First-principles data

r2SCAN+U gives cubic perovskite SrFeO3 in Pm-3m a maximum magnetic moment on an individual atom of 3.50 Bohr magnetons, a saturation magnetisation μ_0M_s of 0.82 T and a Fermi-level spin polarization magnitude of 97 %. Experiment gives it an ordered moment of 2.7 μB (perovskite, for Fe, 77 K, helical spin structure) and a saturation moment per atom of 0.7 μB (in a saturating field, 4 K, pulsed-field magnetization along [111]).
DFT (r2SCAN) gives tetragonal Cr1 K1 S1 in P4/nmm a maximum magnetic moment on an individual atom of 3.65 Bohr magnetons, a saturation magnetisation μ_0M_s of 0.00 T and a magnetic energy difference ΔE = E_other − E_FM (lowest-energy other order) of -506 meV per magnetic atom.
r2SCAN+rVV10 gives tetragonal Br3 K1 Ni1 in I4/mcm a maximum magnetic moment on an individual atom of 1.45 Bohr magnetons, a saturation magnetisation μ_0M_s of 0.00 T and a magnetic energy difference ΔE = E_other − E_FM (lowest-energy other order) of -195 meV per magnetic atom.
DFT (r2SCAN) predicts that trigonal Ba1 Mn1 O8 S2 in P321 has a maximum magnetic moment on an individual atom of 4.26 Bohr magnetons, a saturation magnetisation μ_0M_s of 0.00 T and a magnetic energy difference ΔE = E_other − E_FM (lowest-energy other order) of -1 meV per magnetic atom.
DFT (r2SCAN) predicts that orthorhombic Cu1 O4 S1 in Cmcm has a maximum magnetic moment on an individual atom of 0.72 Bohr magnetons, a saturation magnetisation μ_0M_s of 0.00 T and a magnetic energy difference ΔE = E_other − E_FM (lowest-energy other order) of -13 meV per magnetic atom. In experiments on Cu1 O4 S1 (Cu1 O4 S1 type, Pnma), the ordered moment is 0.8 μB (for Cu, neutron diffraction).
hybrid DFT (HSE06) predicts that CaFe2O4-type BaGd2O4 has a maximum magnetic moment on an individual atom of 6.87 Bohr magnetons, a saturation magnetisation μ_0M_s of 0.00 T and a magnetic energy difference ΔE = E_other − E_FM (lowest-energy other order) of -2 meV per magnetic atom.
r2SCAN+U gives double perovskite Y2CoMnO6 a maximum magnetic moment on an individual atom of 2.73 Bohr magnetons, a saturation magnetisation μ_0M_s of 0.64 T and a magnetic energy difference ΔE = E_other − E_FM (lowest-energy other order) of 4 meV per magnetic atom.
r2SCAN+U predicts that paraelectric hexagonal YMnO3 in P6_3/mmc has a maximum magnetic moment on an individual atom of 3.24 Bohr magnetons, a saturation magnetisation μ_0M_s of 0.00 T and a magnetic energy difference ΔE = E_other − E_FM (lowest-energy other order) of -3 meV per magnetic atom. Measurements on YMnO3 (hexagonal, P63cm) find an ordered moment of 3.24 μB (for Mn, 6 K, neutron powder diffraction) and a saturation moment per atom of 0.04 μB (in a saturating field, average per Mn over oxygen-deficient strained film on Al2O3 with coexisting ferromagnetic and antiferromagnetic regions, SQUID magnetometry).
DFT (r2SCAN) gives monoclinic Fe1 Na4 O3 in Cc a maximum magnetic moment on an individual atom of 3.19 Bohr magnetons, a saturation magnetisation μ_0M_s of 0.00 T and a magnetic energy difference ΔE = E_other − E_FM (lowest-energy other order) of -13 meV per magnetic atom.
PBE+U predicts that triclinic Co3 O5 in P-1 has a maximum magnetic moment on an individual atom of 0.29 Bohr magnetons, a saturation magnetisation μ_0M_s of 0.00 T and a magnetic energy difference ΔE = E_other − E_FM (lowest-energy other order) of -37 meV per magnetic atom.
r2SCAN+D4 gives monoclinic Br1 Y1 in C2/m a maximum magnetic moment on an individual atom of 0.13 Bohr magnetons, a saturation magnetisation μ_0M_s of 0.06 T, a Fermi-level spin polarization magnitude of 40 % and a magnetic energy difference ΔE = E_other − E_FM (lowest-energy other order) of 5 meV per magnetic atom.
DFT (PBE) predicts that rhombohedral Al2 Co1 Cr1 O6 in R3 has a maximum magnetic moment on an individual atom of 2.32 Bohr magnetons, a saturation magnetisation μ_0M_s of 0.39 T and a magnetic energy difference ΔE = E_other − E_FM (lowest-energy other order) of 2.6 meV per magnetic atom.
r2SCAN+rVV10 gives tetragonal Cr1 F4 Rb1 in P4/mmm a maximum magnetic moment on an individual atom of 2.35 Bohr magnetons, a saturation magnetisation μ_0M_s of 0.00 T and a magnetic energy difference ΔE = E_other − E_FM (lowest-energy other order) of -44 meV per magnetic atom.
DFT (r2SCAN) gives monoclinic Hf2 O6 Pu1 in P2_1/c (remark: the magnetic order is undecided) a maximum magnetic moment on an individual atom of 3.55 Bohr magnetons, a saturation magnetisation μ_0M_s of 0.43 T and a magnetic energy difference ΔE = E_other − E_FM (lowest-energy other order) of 0.0 meV per magnetic atom.
DFT (r2SCAN) predicts that cubic Cl6 Eu1 Li1 Rb2 in Fm-3m (remark: the magnetic order is undecided) has a maximum magnetic moment on an individual atom of 6.12 Bohr magnetons, a saturation magnetisation μ_0M_s of 0.25 T and a magnetic energy difference ΔE = E_other − E_FM (lowest-energy other order) of 0.0 meV per magnetic atom.
r2SCAN+U gives monoclinic Fe1 La3 O5 in Pm a maximum magnetic moment on an individual atom of 2.70 Bohr magnetons, a saturation magnetisation μ_0M_s of 0.00 T and a magnetic energy difference ΔE = E_other − E_FM (lowest-energy other order) of -12 meV per magnetic atom.